When unstrained BaTiO3 (R3m) is measured, the highest zone-centre phonon is 522 cm⁻¹ (single crystal, Raman scattering). r2SCAN gives rhombohedral BaTiO3 [R3m] (+0.5% uniaxial strain along [11-20]) (remark: without LO-TO splitting) a highest zone-center phonon frequency of 525 cm⁻¹.

PBEsol gives hexagonal ZrO [P-62m] (remark: without LO-TO splitting) a highest zone-center phonon frequency of 534 cm⁻¹.

DD-RSH-CAM gives HgZn3Se4 [R3m] a computed smallest direct gap of 1.488 eV.

LDA gives NbWRu6Si4 [I4/mmm] (2 GPa) a computed band gap of 0.00 eV.

revTPSS gives Zr2Fe2Al [Immm] a density of states within about 0.2 eV of the Fermi level of 0.725 states/eV per atom.

r2SCAN+rVV10 gives InAlO3 [R3m] a computed smallest direct gap of 3.136 eV.

r2SCAN gives LaLuCu2O2Te2 [P4mm] (remark: without LO-TO splitting) a highest zone-center phonon frequency of 454 cm⁻¹.

LAK gives InGaAl2Sb4 [P-4m2] (1 GPa) a computed band gap of 0.89 eV.

PET-OMAD-S+D3(BJ) (machine-learned potential) predicts that BiSbS2Te [Cm] has a shear modulus (Hill average) of 21.36 GPa, a Young's modulus (Hill average) of 55.66 GPa, a highest zone-centre vibration of the computed cell of 249.5 cm⁻¹ and a Poisson's ratio (Hill average) of 0.303.

PBEsol gives Ti2NiB2 [P4/mbm] a computed band gap of 0.00 eV.

r2SCAN predicts that Hg4ZnSe5 [R3m] has a lowest optical phonon at the zone centre (negative if imaginary) of 16.84 cm⁻¹.

PET-OMat-S (machine-learned potential) gives Hf5Co [P4/mmm] a formation energy of -0.09 eV per atom.

PBEsol gives Hg2ZnSTe2 [Cm] a shear modulus (Hill average) of 17.76 GPa, a Young's modulus (Hill average) of 47.60 GPa, a Poisson's ratio (Hill average) of 0.340, a longitudinal speed of sound in a polycrystal of 3.188 km/s, a transverse speed of sound in a polycrystal of 1.568 km/s and an elastic Debye temperature of 170.8 K.

PBEsol+DMFT predicts that BaLaCuS4 [I4mm] has a computed band gap of 0.00 eV.

HSE06 gives ScSb2O4Cl [P4/mmm] a computed band gap of 1.91 eV.

r2SCAN+D4 predicts that silicon phosphide (SiP) [P-3m1] (under biaxial strain of +0.5% in the (0001) plane) has an energy relative to the unstrained cell of 0.656 meV/atom and a mean in-plane stress, positive in tension of 1.035 GPa.